DFT results

perovskite potassium magnesium fluoride, +2.4% (001) biaxial strain by r2SCAN+rVV10 → calculated band gap 8.08 eV
cubic Li₂NaSb (Fm3̄m) by GW (G0W0 from PBE) → calculated band gap 1.47 eV
wurtzite aluminum nitride, under uniaxial strain of +1.2% in the [11̄00] direction by PBEsol0 → calculated band gap 6.12 eV [measured: unstrained AlN (P63mc): band gap 6.02 eV]
wurtzite MgSe (P63mc), at 1.5 GPa by HSE06@PBE → calculated band gap 3.70 eV [measured: MgSe (zinc blende, F-43m) at ambient pressure: band gap 4.05 eV (300 K)]
monoclinic SiO₂ (silica) (Cc) by GW (G0W0 from PBE) → calculated band gap 8.82 eV [measured: SiO2 (quartz, P3121): band gap 9.0 eV (approximate)]
trigonal B₂AlN₃ (P3m1) by GLLB-SC → calculated band gap 5.19 eV
rhombohedral ZnK₄P₂ (R3̄m) by HSEsol → calculated band gap 1.64 eV
MgO (Fm-3m), +2.4% biaxial strain in the (001) plane by HSE06@PBE → calculated band gap 6.07 eV [measured: unstrained MgO (Fm-3m): band gap 7.8 eV (direct)]
beta-magnesium silicide, under uniaxial strain of -0.75% in the [110] direction by r²SCAN → calculated band gap 0.40 eV [measured: unstrained Mg2Si (antifluorite, Fm-3m): band gap 0.77 eV (0 K, indirect)]
tetragonal LaSF (lanthanum fluorosulfide) (P4/nmm) by PBE0@PBE → calculated band gap 3.16 eV [measured: optical gap 3.0 eV (tetragonal, PbFCl type, diffuse reflectance)]
Heusler AlRu₂Ti (Fm3̄m) by DFT-LDA → calculated band gap 0.00 eV
antifluorite potassium oxide (Fm3̄m) by DFT-LDA → calculated band gap 2.14 eV
cubic SiOs (Pm3̄m) by GGA-PBEsol → calculated band gap 0.00 eV [measured: SiOs (cubic, P213): band gap 0.34 eV]
Si2CSn (Fmm2), +1% uniaxial strain along [001] by r²SCAN → calculated band gap 0.00 eV
beta-silicon carbide, +5.4% [001]/[110] shear strain by PBE0 → calculated band gap 2.63 eV [measured: unstrained SiC (F-43m): band gap 2.3 eV]
rocksalt calcium selenide, -2% (001) biaxial strain by GW (G0W0 from PBE) → calculated band gap 3.44 eV [measured: unstrained CaSe (Fm-3m): band gap 3.85 eV]